{"compound": "antifluorite Be2C", "method": "LDA (VWN)", "calculated electronic band gap [eV]": 1.19}
{"compound": "lonsdaleite Si", "measured": "band gap 1.2 eV (4-layer polytype, optical transmission)", "method": "HSE06@PBE", "calculated electronic band gap [eV]": 0.98}